Simulation summary

Crystal & Symmetry & Case & experiment & Functional & Remark & Result \\
\hline
wurtzite MgTe(11$\bar{2}$0) slab & - & d$_{slab}$ = 4.6 Å & - & LDA & doubtful: it includes the strain energy of another functional's geometry & surface energy σ 0.40 J m-2 \\
HgO$_4$S(100) slab & No. 31 & d$_{slab}$ = 16.4 Å & - & HSEsol & - & calculated direct band gap 3.594 eV \\
Br$_4$CoNi & No. 12 & two-dimensional (2D) nanosheet, layer count 2 & - & rev-vdW-DF2 & - & electron work function 6.02 eV \\
willemite-II N$_4$Si$_3$ & No. 220 & nitrogen-site oxygen, 6.25% O substitution & undoped N4Si3 (amorphous): band gap = 5.0 eV (approximate value) & mBJ & - & calculated max. energy gap near E$_F$ 4.791 eV; calculated HOMO-LUMO gap 0.000 eV \\
NbSe$_3$TeW & No. 156 & selenium-site antimony (site 2 of 3), 1 in every 12 substituted & - & PBE+D3(BJ) & doubtful: the average over energy may be far from the value at the Fermi level itself, and can even change the other way & mean density of states in a window of roughly ±0.4 eV centred on E$_F$ 0.460 states/eV per atom \\
Li2Cu2SeTe & P4mm & neutral Te-on-Se antisite, 24-atom cell, from the pure elements & - & AM05 & doubtful: it includes the strain energy of another functional's geometry & formation enthalpy 0.37 eV \\
ullmannite (NiSSb) & - & (001) facet, d$_{slab}$ = 11.7 Å & - & r2SCAN & - & mean density of states in a window of roughly ±0.2 eV centred on E$_F$ 0.386 states/eV per atom \\
Co & - & thin film exposing the (0001) face, approximately 10 Å thick, with Pd on the outermost Co sites & - & LDA & - & magnetization M 1.07 μ_B/atom \\
N$_5$NbTa$_2$ & No. 36 & - & - & PBEsol & - & average bond length from Nb to its 6 closest atoms 2.091 Å \\
CrCsS$_2$(11$\bar{2}$0) slab & No. 166 & d$_{slab}$ = 3.7 Å & - & HSE06 & - & magnetization M 0.75 μ_B/atom \\
ScAl2InN4 & Cm & - & - & PBE & doubtful & directionally averaged hole effective mass (harmonic mean) 0.686 mₑ; Hill shear modulus 101.0 GPa; Young's modulus (Voigt–Reuss–Hill average) 251.0 GPa; ν$_{VRH}$ 0.243; longitudinal wave speed c$_L$ in a polycrystal 7.469 km s⁻¹; isotropic aggregate V$_S$ 4.351 km s⁻¹ \\
Cu$_7$InO$_4$ & No. 12 & oxygen-site nitrogen (3-fold site), 1 in every 8 substituted & - & SevenNet-l3i5 (machine-learned potential) & doubtful: it relaxed to a cell whose proportions differ from the given one's by over 8% & energy of substitution 2.60 eV \\
Bi$_3$SbV$_6$ & No. 160 & - & - & MS2 & - & mean density of states in a window of roughly ±0.4 eV centred on E$_F$ 0.818 states/eV per atom \\
Zn15PS14 & Cm & - & - & r2SCAN & - & calculated max. energy gap near E$_F$ 2.398 eV; calculated HOMO-LUMO gap 0.000 eV \\
α-Bi$_2$O$_5$Se & - & - & a = 11.425, b = 16.244, c = 5.487 Å (293 K, diffraction, on the paper's own axes) & r2SCAN+D3(BJ) & - & a-axis length 11.36 Å; b 16.27 Å; c-axis lattice parameter 5.480 Å \\
C$_2$SiTi & No. 156 & - & - & MS2 & - & calculated energy gap 1.29 eV \\
rock-salt CsCl & Fm-3m & (001) surface, 6.9 Å film & bulk CsCl (Pm-3m): band gap = 8.3 eV & r2SCAN+D3(BJ) & - & calculated energy gap 5.39 eV \\
NaInSeTe & C2/m & (100) surface, 8.0 Å film & - & PBEsol & - & EA 3.98 eV \\
AlAuSe$_2$ & No. 31 & two-dimensional (2D) nanosheet, 1-layer slab & - & PBE+D3(BJ) & - & cleavage energy E$_{cl}$ 0.41 J m-2 \\
rutile F$_2$Mg & No. 136 & neutral missing magnesium atom, 24-atom supercell & - & r2SCAN & - & total spin magnetic moment of the cell 2 Bohr magnetons; maximum local spin moment 0.439 Bohr magnetons \\
Ge$_2$IN & No. 31 & - & - & rev-vdW-DF2 & - & average electron effective mass 0.34 mₑ \\
CsCl-type RuSc & - & - & - & PBEsol & - & mean density of states in a window of roughly ±0.4 eV centred on E$_F$ 0.849 states/eV per atom; ħω_p (directional average) 7.511 eV; bulk resistivity × MFP, directional mean 6.314 10⁻¹⁶ Ω m² \\
O$_5$PTa(100) slab & No. 129 & d$_{slab}$ = 9.7 Å & - & PBEsol & - & EA 5.08 eV \\
ferroelectric LiO$_3$Ta & - & neutral missing lithium atom, 40-atom supercell & undoped LiO3Ta (R3c): band gap = 4.7 eV & optB88-vdW & - & calculated max. energy gap near E$_F$ 3.379 eV; calculated HOMO-LUMO gap 0.000 eV \\